Calculated properties

Task: estimate the mTASK result for monoclinic Ba4P2FBr (No. 10) (remark: doubtful).
Answer: hole effective mass (harmonic mean over directions) 3.151 m0

Task: estimate the AM05 result for orthorhombic Mo3Ti (No. 71).
Answer: calculated energy band gap 0.00 eV

Task: estimate the MACE-MPA-0 (machine-learned potential) result for tetragonal ZnCo3 (No. 123).
Answer: formation enthalpy 0.00 eV per atom

Q: What does MACE-MPA-0 (machine-learned potential) give for triclinic Ba4Si3GeO12 (No. 1)?
A: The bulk elastic modulus is 52 GPa.

Q: What does OFR2 give for rhombohedral Ti2Se3 (No. 167)?
A: The D(E) averaged from about 0.2 eV below to about 0.2 eV above EF is 0.725 states/eV per atom.

Task: estimate the DFT (r2SCAN) result for Th3P4-type zirconium(IV) nitride (+2% equibiaxial strain in (001)).
Answer: E_strained − E_unstrained 9.693 meV/atom and average in-plane stress (tensile positive) 6.364 GPa

Q: What does DFT (PBEsol) give for rhombohedral Mg5Cd2Se7 (No. 160)?
A: The frequency of the lowest Γ-point optical mode (negative values denote imaginary frequencies) is 20.57 cm^-1.

Q: What does DD-r²SCANH+SOC give for monoclinic Tl2Li3Br5 (No. 12) (+1% equibiaxial strain in (001))?
A: The calculated minimum direct energy gap is 5.069 eV.

Q: What does hybrid DFT (HSE06) give for TaW2Mo (Imm2)?
A: The calculated energy band gap is 0.00 eV.

Q: What does SG4 give for monoclinic In5Ge (No. 10)?
A: The mean atomic volume is 24.2 Å³ per atom.

Task: estimate the DFT (PBEsol) result for triclinic ZnMg3Cd2S6 (No. 1).
Answer: effective mass of electrons 0.20 m0

Task: estimate the PBEsol+SOC result for rhombohedral In2NAs (No. 160) (lattice parameters set to In2NP values).
Answer: D(E) averaged from about 0.2 eV below to about 0.2 eV above EF 0.158 states/eV per atom and mean Fermi velocity ⟨vF⟩ 3.590 10⁵ m/s

Task: estimate the DFT-LDA result for Cs3ReO4 (I-42m) (remark: without LO-TO splitting).
Answer: ω_max(Γ) 863 cm^-1

Task: estimate the DFT (r2SCAN) result for GeSiO4 (Cmmm) (+0.8% biaxial strain in the (010) plane).
Answer: mean atomic volume 8.7 Å³ per atom

Task: estimate the hybrid DFT (HSE06) result for A15 IrV3 (+3% axial strain in the [001] direction).
Answer: frequency of the lowest Γ-point optical mode (negative values denote imaginary frequencies) 141.3 cm^-1

Q: What does DFT (r2SCAN) give for monoclinic lanthanum niobate (-2.4% equibiaxial strain in (001))?
A: The mean atomic volume is 13.6 Å³ per atom.
In experiments on unstrained LaNbO4 (C2/c), the volume is 13.85 Å³/atom (diffraction).

Task: estimate the DFT-LDA result for monoclinic Sc6Sb2PS3 (No. 12) (lattice parameters set to Sc6As2PS3 values).
Answer: D(E) averaged from about 0.4 eV below to about 0.4 eV above EF 0.384 states/eV per atom

Task: estimate the DFT (PBEsol) result for monoclinic LaBaBS4 (No. 12).
Answer: shear sound speed (polycrystalline) 2.367 km/s and elastic Debye temperature θD 274.2 K

Q: What does HSE06+D3(BJ) give for triclinic InAuTe2 (No. 1) (remark: doubtful: this method may have relaxed the cell to another structure than the given one)?
A: The calculated energy band gap is 0.41 eV.

Task: estimate the r²SCAN+rVV10 result for orthorhombic Bi3AlGa2 (No. 25) (remark: doubtful: it includes the strain energy of another functional's geometry).
Answer: formation enthalpy 0.04 eV per atom

Q: What does TM give for cesium silver bismuth bromide double perovskite (P = 2 GPa)?
A: The mean atomic volume is 33.3 Å³ per atom.

Task: estimate the r²SCAN+D3(BJ)-ATM result for rhombohedral InSc2O (No. 166).
Answer: D(E) averaged from about 0.2 eV below to about 0.2 eV above EF 0.291 states/eV per atom, mean Fermi velocity ⟨vF⟩ 5.456 10⁵ m/s, unscreened plasma energy averaged over polarisation directions 3.985 eV, basal-plane Drude plasma energy ħω_p 4.661 eV, Drude plasma energy ħω_p along the c axis 2.043 eV and directionally averaged resistivity–mean free path product 19.46 10⁻¹⁶ Ω m²

Q: What does MS-PBEl give for tetragonal TaTi2Si2 (No. 127)?
A: The D(E) averaged from about 0.2 eV below to about 0.2 eV above EF is 0.435 states/eV per atom.

Task: estimate the hybrid DFT (HSE06) result for monoclinic ZnSrSO5 (No. 15).
Answer: mean atomic volume 11.0 Å³ per atom

Q: What does DFT (r2SCAN) give for tetragonal In2Zn (No. 140) (lattice parameters set to AgIn2 values)?
A: The mean NN distance is 2.924 Å and the average nearest-neighbor distance at the 10-coordinate Zn site is 2.935 Å.

Q: What does PET-OMat-S (machine-learned potential) give for rhombohedral Al3FeTaZr (No. 160)?
A: The frequency of the lowest Γ-point optical mode (negative values denote imaginary frequencies) is 68.18 cm^-1.

Q: What does MACE-MPA-0 (machine-learned potential) give for Pd5Ni (P4/mmm)?
A: The frequency of the lowest Γ-point optical mode (negative values denote imaginary frequencies) is 72.77 cm^-1.

Task: estimate the AM05 result for CdZn4SSe4 (R3m).
Answer: calculated minimum direct energy gap 0.902 eV

Q: What does DFT (PBEsol) give for rhombohedral ZrMgN2 (No. 166) (P = 10 GPa)?
A: The static dielectric constant κ is 39.8.

Q: What does B1WC give for orthorhombic ZnMgO2 (No. 59) (+1.5% biaxial strain in (100), no Poisson relaxation)?
A: The calculated minimum direct energy gap is 4.197 eV.
When ZnMgO2 (alloy, P63mc) is measured, the band gap is 4.5 eV (film).

Task: estimate the hybrid DFT (HSE06) result for monoclinic AlAuCsF6 (No. 5).
Answer: calculated energy band gap 0.00 eV

Task: estimate the hybrid DFT (HSE06) result for tetragonal W2HfTa3 (No. 123).
Answer: formation enthalpy 0.00 eV per atom